Calculated properties

Hf4Au4InGa3 (P-43m); r2SCAN+D3(BJ); volume: 20.4 Å³/atom
hexagonal NbCuSe2 (P6_3mc, hexagonal); HSE06; volume: 18.7 Å³/atom
cubic CaLaAuGa (F-43m, cubic); GGA-PBEsol; volume: 24.6 Å³/atom
rhombohedral Ti4CN3 (R-3m, rhombohedral); GFN1-xTB (tight binding); volume: 9.4 Å³/atom
B2 CsH; r²SCAN; volume: 27.7 Å³/atom [observed: CsH (Fm-3m): volume = 32.40 Å³/atom (diffraction)]
hexagonal LiCu6Ge (P-6m2, hexagonal); LDA; volume: 11.4 Å³/atom
hexagonal TiTa3N4 (P-6m2, hexagonal); GGA-PBEsol; volume: 10.4 Å³/atom
tetragonal MgAg2SiS4 (I-42m, tetragonal); vdW-DF-C09; volume: 21.6 Å³/atom
MnNi5P (P4/mmm); HSE06 (remark: doubtful); volume: 11.7 Å³/atom
Pt6CdAg3 (Pm); GGA-PBEsol; volume: 15.6 Å³/atom
wurtzite BP; r2SCAN+D3(BJ); volume: 11.5 Å³/atom [observed: BP (F-43m): volume = 11.68 Å³/atom (diffraction)]
orthorhombic Sc2Pd2ZnAu (Amm2, orthorhombic); r²SCAN; volume: 17.1 Å³/atom